DFT results

r2SCAN+U gives Ca3CoNb2O9 (space group P21/c) a volume of 12 Å³/atom.

r²SCAN predicts that orthorhombic barium indium antimonide (BaIn2Sb4) (space group #62) (element: Sb) has a mean screening shift of Sb 3d5/2 of 0.20 eV.

r2SCAN+rVV10 gives trigonal strontium magnesium phosphide (SrMg2P2) (space group #164) a density of 2.86 g/cm³, an energy above competing phases of -130 meV/atom and a cohesive energy of 3.69 eV/atom.

Experiment gives Ni3In (P63/mmc) a band gap of 0 eV (a metal, no gap). RPBE predicts that Cu3Au-type Ni3In (compare: mixture) has a band gap in RPBE of 0.00 eV.

r²SCAN gives KSi2N3 (space group Cmc21) a density of 3.40 g/cm³, an energy above competing phases of 21 meV/atom and a cohesive energy of 5.21 eV/atom.

r2SCAN+rVV10 gives tetragonal magnesium indium gallium selenide (MgInGaSe4) (space group #82) a volume of 26 Å³/atom.

Experiment gives Nb3Ga (Pm-3n) a bulk modulus of 198 GPa (powder). GGA-PBEsol predicts that A15 Nb3Ga (space group #223) has a bulk modulus of 180 GPa.

r2SCANh gives Ca3FeO6 (space group R-3) a formation energy of -2.3 eV/atom.

r2SCAN+rVV10 gives orthorhombic indium gallium aluminum antimonide (InGaAlSb3) (space group #44) a magnetic moment of 0.0 μB/atom.

r²SCAN predicts that hexagonal calcium cadmium germanide (CaCdGe) (space group #189) has a volume of 23 Å³/atom.

r2SCAN+U predicts that orthorhombic barium vanadium oxide (Ba3VO6) (space group #36) (remark: not an altermagnet) has a spin polarisation of a current along its best direction of 0.00 %, a largest altermagnetic splitting of 0.00 eV and a mean altermagnetic splitting of 0.000 eV.

AFQMC on the volume (with the RPA's size correction) gives Ga2SiSe (space group I-42d) a bulk modulus by AFQMC of 67.8 GPa, a volume by AFQMC of 22.92 Å³ per atom and a correction by AFQMC to the volume of -1.0 %.

r²SCAN predicts that a (0001) slab of hexagonal gadolinium zinc germanide (GdZnGe) (space group #194) has a surface energy of 1.5 J/m2.

r2SCAN+DMFT at 600 K with a fixed double counting gives orthorhombic dysprosium cobalt germanide (Dy3Co6Ge5) (space group #71) (remark: 4f levels left out) a magnetic ions' share of the states at the poorer edge of the gap by DMFT, taken as 0 if there is no gap or a wide band sets it of 0.00 %.

r²SCAN predicts that a (21-34) slab of rhombohedral sodium indium selenide (NaInSe2) (space group #166) has a surface energy of 0.4 J/m2.

r²SCAN predicts that rhombohedral Pb4Hf3TeO13 (space group #160) has a theoretical band gap of 1.9 eV.